Formula & Symmetry & Case & Theory & Result & experimental value \\
\hline
orthorhombic Ti5Si4 & Pnma, orthorhombic & - & r2SCAN & elastic shear modulus 102 GPa; modulus of elasticity 249 GPa & Ti5Si4 (P41212): Young's modulus = 241 GPa (polycrystal, nanoindentation at 50 mN) \\
calcite-type CoCO3 & - & - & r2SCAN & ΔHf -1.4 eV per atom & formation enthalpy = -172.39 kcal/mol, or -1.4951 eV/atom (298 K) \\
monoclinic Cu2In2SeS3 & C2, monoclinic & - & HSE06 & theoretical energy band gap 1.2 eV & CuInSe0.5S1.5 (alloy, I-42d): band gap = 1.33 eV (film, 295 K, optical transmission) \\
ZrAsTe & P4/nmm & (001) surface & r2SCAN+rVV10 & surface energy per unit area 0.2 J/m² & - \\
PbGe3Se4 & Pmn21 & - & r2SCAN+rVV10 & ΔHf -0.3 eV per atom & - \\
In2Ti2O7 & Fd-3m & - & an optimally tuned hybrid (PBE-based) & short-range HFX fraction αSR (tuned) 21.1 %; spread of the Wannier function used for tuning 1.28 Å² & - \\
rhombohedral KZn4As2P & R-3m, rhombohedral & - & G0W0 from r2SCAN & theoretical G0W0 band gap 0.59 eV & - \\
tetragonal Nb5In2 & I4/mmm, tetragonal & (001) surface & the study of adsorption in HSE06 (starting from r2SCAN's structures) & adsorption energy E_ads of H at the HSE06 level -0.79 eV; adsorption energy E_ads of N at the HSE06 level -2.42 eV; hydrogen adsorption energy minus nitrogen adsorption energy with the HSE06 hybrid functional 1.63 eV & - \\
cubic Cd31TiSe32 & Pm-3m, cubic & - & r2SCAN & elastic shear modulus 33 GPa; modulus of elasticity 85 GPa & - \\
tetragonal SmNi2Sn2 & P4/nmm, tetragonal & (111) surface, no spin & r2SCAN & surface energy per unit area 1.3 J/m² & - \\
cubic HfTi3N4 & Pm-3m, cubic & He interstitial defect & r2SCAN & ΔM_tot of the cell on adding one He atom 0.00 μ_B & - \\
monoclinic CdZn2S3 & Cc, monoclinic & - & r2SCAN+rVV10 & average volume per atom 21 Å³ per atom & - \\